Calculated properties

Crystal, Space group, System, Theory, Remark, Result, experiment
copper tungsten oxide (Cu2WO4), C2/c, -, r²SCAN, -, computed smallest valence-to-conduction band separation at the same k-point 1.88 eV, "Cu2WO4 (P1): band gap 1.97 eV (powder, diffuse reflectance)"
YAg8Al4, I4/mmm, (321) surface, r²SCAN, -, E_surf 1.2 J/m^2, -
Ni6CdZnB4, C2/m, -, r²SCAN, -, density 8.21 g/cm³; energy above the lowest-energy combination of other phases 28 meV/atom; E_coh 4.84 eV/atom; Fermi-level density of states 0.33 per eV per atom, -
Ba3HgMn2(SO4)6(11-20) surface, P312, -, r2SCAN+U, -, E_surf 0.5 J/m^2, -
nickel indium tantalum telluride (Ni12In6TaTe12), P2_1/m, -, r2SCAN+rVV10, -, formation energy per atom -0.2 eV/atom, -
Li3Ti3Nb5Co8Si8(100) surface, Amm2, non-spin-polarized, r²SCAN, may be polar, E_surf 2.5 J/m^2, -
Ta3InC2S2, R-3m, -, r²SCAN, -, formation energy per atom -0.8 eV/atom, -
barium cadmium oxide (Ba2Cd3O5), C2/m, "gap: HSE06, wavelength: 589, thickness: 500", "r2SCAN with independent particles and HSE06's gap, where absorption reaches 1 per μm", "by direct transitions alone, 0.68 eV above the indirect gap", optical absorption edge taken at α = 1 μm⁻¹ 2.49 eV, -
Zn2SbI, I-42d, -, r2SCAN+rVV10, -, density 5.19 g/cm³; energy above the lowest-energy combination of other phases 40 meV/atom; E_coh 2.14 eV/atom, -
Sm2RhSi, Amm2, -, r²SCAN, 4f moments left out, total magnetic moment per atom 0.0 Bohr magnetons per atom, -
lithium beryllium oxide (Li2BeO2), I-42d, -, r²SCAN, -, density 2.36 g/cm³; energy above the lowest-energy combination of other phases -9 meV/atom; E_coh 4.92 eV/atom, -
SnB4O7, Pmn2_1, -, r²SCAN, -, V/N 9 Å3/atom, -
barium iridium oxide (Ba4Ir2O9), P321, -, r²SCAN, -, V/N 17 Å3/atom, -
cesium lanthanum telluride (CsLaTe2), C2/m, -, r2SCAN+rVV10, -, V/N 43 Å3/atom, -
Cu5GaGe5BO18, P1, -, r2SCAN+U, -, formation energy per atom -1.5 eV/atom, -
Os-Ir-Al compound OsIr3Al5, Cmmm, -, r²SCAN, -, total magnetic moment per atom 0.0 Bohr magnetons per atom, -
CuGeSiP3, Cm, -, r²SCAN, -, formation energy per atom -0.2 eV/atom, -
lithium bismuth sulfide (Li5Bi4S9), I4/mmm, (310) slab, r2SCAN+rVV10, -, E_surf 0.4 J/m^2, -
calcium cadmium oxide (Ca3CdO4), I4/mmm, -, HSE06, -, computed E_gap 3.2 eV, -
tantalum niobium oxide (TaNbO5), Pnma, -, HSE06, -, computed E_gap 4.3 eV, -
Li2MgZnP2, I-42d, (102) surface, r²SCAN, -, E_surf 0.8 J/m^2, -
AsSeF, P2_1/c, -, r2SCAN+rVV10, -, total magnetic moment per atom 0.0 Bohr magnetons per atom, -
zirconium titanium nitride (Zr2TiN4), Fd-3m, hydrogen in an interstitial position, r²SCAN, -, V(host + one H atom) − V(host) 2.2 Å³; change in total magnetization of the cell upon insertion of one H atom 0.00 μ_B, -
palladium gallium iridium oxide (PdGa2Ir3O12), Cmmm, -, r²SCAN, -, compression modulus 241 GPa, -
cesium zirconium telluride (Cs2Zr6Te9), P-62m, -, rev-vdW-DF2, -, density 6.13 g/cm³; energy above the lowest-energy combination of other phases 91 meV/atom; Fermi-level density of states 1.04 per eV per atom, -
Ta-Zn-Ga compound TaZnGa2, P4/mmm, -, r²SCAN, -, rigidity modulus 55 GPa; Young's modulus of elasticity 145 GPa, -
Zr-Mn-Fe-Sn compound ZrMn2Fe4Sn6, Cmmm, -, r²SCAN, -, computed E_gap 0.0 eV, -
Be8BCl3F16(201) surface, Pmm2, -, r²SCAN, -, E_surf 0.2 J/m^2, -
langbeinite-type Rb2Mg2(SO4)3, -, -, r²SCAN, -, V/N 13 Å3/atom, -
Na8Ca2Zr26N39, P1, interstitial H, r²SCAN, -, V(host + one H atom) − V(host) -1.6 Å³; change in total magnetization of the cell upon insertion of one H atom 0.00 μ_B, -
β-NaGaO2, -, -, r2SCAN+rVV10, -, rigidity modulus 33 GPa; Young's modulus of elasticity 87 GPa, -
Fe-Zr-Ga compound Fe2ZrGa, Fm-3m, -, r²SCAN, -, compression modulus 123 GPa, -